Task: estimate the TM result for Ni4SnSiO8 (F-43m) (pressurized to 2 GPa).
Answer: net magnetic moment μ 0.57 μ_B/atom

Task: estimate the HISS result for TiTaZn2 (P4/mmm).
Answer: net magnetic moment μ 0.29 μ_B/atom

Task: estimate the GGA-PBEsol result for MnHgCl2 (C2/m).
Answer: net magnetic moment μ 0.00 μ_B/atom

Task: estimate the r²SCAN result for VFe3Se4 (P-43m) (remark: doubtful).
Answer: net magnetic moment μ 1.12 μ_B/atom

Task: estimate the r²SCAN result for FeAl (Pm-3m).
Answer: net magnetic moment μ 0.40 μ_B/atom

Q: What does SOGGA give for TiV3O6 (R3)?
A: The net magnetic moment μ is 0.34 μ_B/atom.

Task: estimate the PBEsol+SOC result for CrAg5 (Cmmm).
Answer: net magnetic moment μ 0.72 μ_B/atom

Task: estimate the r²SCAN result for CoPdAgIn (Pmmm).
Answer: net magnetic moment μ 0.44 μ_B/atom

Q: What does WC give for Fe4Pd5 (I4/mmm)?
A: The net magnetic moment μ is 1.45 μ_B/atom.

Task: estimate the HSE result for Cu3Au-type VPt3 (+3% strain along [001], no Poisson relaxation).
Answer: net magnetic moment μ 0.32 μ_B/atom
Experimentally, unstrained VPt3 (Cu3Au type, Pm-3m) has a saturation moment per atom of 0.0253 μB (atomically ordered).

Task: estimate the BLYP result for MnPbO3 (R-3).
Answer: net magnetic moment μ 0.00 μ_B/atom

Task: estimate the vdW-DF-C09 result for Ag2FeSiS4 (Fmm2).
Answer: net magnetic moment μ 0.00 μ_B/atom

Task: estimate the HSE result for Co4HfV3 (Im-3m).
Answer: net magnetic moment μ 0.93 μ_B/atom

Q: What does rVV10 give for Fe2Ga2S5 (P-3m1) (uniaxial [11-20] strain of -1.2%) (remark: not the ground state)?
A: The net magnetic moment μ is 0.81 μ_B/atom.

Task: estimate the HSE result for Ba3Mn2O5 (Immm) (with the lattice vectors of Ba3Cu2O5).
Answer: net magnetic moment μ 0.73 μ_B/atom

Q: What does AM05 give for TiSiCSn (R3m)?
A: The net magnetic moment μ is 0.11 μ_B/atom.

Q: What does r²SCAN give for PtMnTe4 (P2/m) (remark: not the ground state)?
A: The net magnetic moment μ is 0.56 μ_B/atom.

Q: What does r2SCAN+SOC give for Fe3Si (Fm-3m) (-3.6% uniaxial strain along [110])?
A: The net magnetic moment μ is 1.70 μ_B/atom.
Measurements on unstrained Fe3Si (D0_3 (AlFe3 type), Fm-3m) find a saturation moment per atom of 1.21 μB (6.5 K).

Q: What does GGA-PBEsol give for Cd3Cu2ZnO6 (C2)?
A: The net magnetic moment μ is 0.14 μ_B/atom.

Task: estimate the PBEsol+SOC result for Ni10SnGe (C2/m).
Answer: net magnetic moment μ 0.13 μ_B/atom

Task: estimate the LDA+SOC result for L10 NiFe (P4/mmm) (ε_biax = +1.5% in the (110) plane).
Answer: net magnetic moment μ 1.58 μ_B/atom
Measurements on unstrained NiFe (alloy, Fm-3m) find a saturation moment per atom of 1.64 μB (magnetic induction).

Task: estimate the OFR2 result for Ba2GdSbO6 (Fm-3m).
Answer: net magnetic moment μ 0.70 μ_B/atom

Task: estimate the HISS result for KRuF6 (R-3).
Answer: net magnetic moment μ 0.38 μ_B/atom

Q: What does HSE12 give for Cs3CuF6 (P-1) (pressurized to 4 GPa)?
A: The net magnetic moment μ is 0.20 μ_B/atom.